How well do first-principles methods describe Y2Cu(SO4)2(TeO3)2 (P-1)?

Volume: measured: 13.27 Å³/atom (298 K, diffraction) | calculated: DFT (PBEsol) 13.01 Å³/atom; r2SCAN+U 13.36 Å³/atom; SevenNet-l3i5 (machine-learned potential) 13.82 Å³/atom; r2SCAN meta-GGA 13.28 Å³/atom